First-principles data

compound	space group	case	lab value	method	remark	result
orthorhombic HgCu₂SiSe₄	Pmn2₁, #31	Pd atom occupying a Cu lattice site, 1/8 substitution	-	HSE06	-	calculated max. energy gap near EF 0.547 eV; calculated gap between the highest occupied and lowest unoccupied levels 0.000 eV
tetragonal Zn₄CdTe₅	I4̄, #82	neutral Te-site vacancy (next to 1 Cd and 3 Zn), 30-atom host supercell	-	HSE06	-	calculated max. energy gap near EF 2.082 eV; calculated gap between the highest occupied and lowest unoccupied levels 2.082 eV
monoclinic Sn₄Ge₄SSe₇	Pm, #6	neutral Ge-site vacancy (site 3 of 3), 32-atom host supercell	-	HSE06	doubtful: the run may have ended in a false, metastable or unconverged electronic or spin state	calculated max. energy gap near EF 1.151 eV; calculated gap between the highest occupied and lowest unoccupied levels 0.000 eV
SrAl4O7	C2/c	Na substituting for Al (site 1 of 2), 1 in 8	SrAl4O7 (C2/c): optical gap = 5.11 eV (powder, doped with 15% Dy3+, combustion synthesis, UV absorption)	HSE06	-	calculated max. energy gap near EF 3.204 eV; calculated gap between the highest occupied and lowest unoccupied levels 2.338 eV; total spin magnetic moment of the cell 2 μ_B; largest on-site spin moment 0.730 μ_B
monoclinic Sn₂HfGeO₈	Cm, #8	neutral O-site vacancy (site 6 of 8), 36-atom host supercell	-	HSE06	-	calculated max. energy gap near EF 2.188 eV; calculated gap between the highest occupied and lowest unoccupied levels 2.188 eV
monoclinic Zn₂MgS₂Se	Cm, #8	As atom occupying a S lattice site (next to 1 Mg and 3 Zn), 1/12 substitution	-	HSE06	-	calculated max. energy gap near EF 1.830 eV; calculated gap between the highest occupied and lowest unoccupied levels 1.037 eV; total spin magnetic moment of the cell 1 μ_B; largest on-site spin moment 0.345 μ_B
rhombohedral Al₂Ga₅N₇	R3m, #160	In atom occupying a Ga lattice site (site 1 of 5), 5% In substitution	-	SCAN+rVV10	-	calculated max. energy gap near EF 2.359 eV; calculated gap between the highest occupied and lowest unoccupied levels 2.359 eV
orthorhombic Ga₂BaB₂O₇	Cmcm, #63	-	-	PBEsol+D3(BJ)	-	calculated max. energy gap near EF 4.130 eV; calculated gap between the highest occupied and lowest unoccupied levels 4.130 eV
Y2CS	R-3m	neutral S vacancy, 28-atom cell	-	HSE06	-	calculated max. energy gap near EF 0.692 eV; calculated gap between the highest occupied and lowest unoccupied levels 0.043 eV
trigonal Zr₂Hf₃S₆Se₄	P3m1, #156	Sc atom occupying a Zr lattice site (next to 6 S), 1/6 substitution	-	HSE06+D3(BJ)	doubtful: the moment doesn't fit the electron count, so bands are partly filled on this k-mesh	calculated max. energy gap near EF 0.892 eV; calculated gap between the highest occupied and lowest unoccupied levels 0.000 eV; total spin magnetic moment of the cell 0.500 μ_B; largest on-site spin moment 0.086 μ_B
triclinic Ga₂MnS₂Se₂	P1, #1	-	-	HSE06	-	calculated max. energy gap near EF 2.799 eV; calculated gap between the highest occupied and lowest unoccupied levels 2.799 eV; largest on-site spin moment 4.489 μ_B
tetragonal AlAgSe₂	P4̄m2, #115	neutral antisite Ag on the Se sublattice, 32-atom host supercell	undoped AlAgSe2 (I-42d): band gap = 2.55 eV	optB86b-vdW	doubtful: the moment doesn't fit the electron count, so bands are partly filled on this k-mesh	calculated max. energy gap near EF 0.657 eV; calculated gap between the highest occupied and lowest unoccupied levels 0.000 eV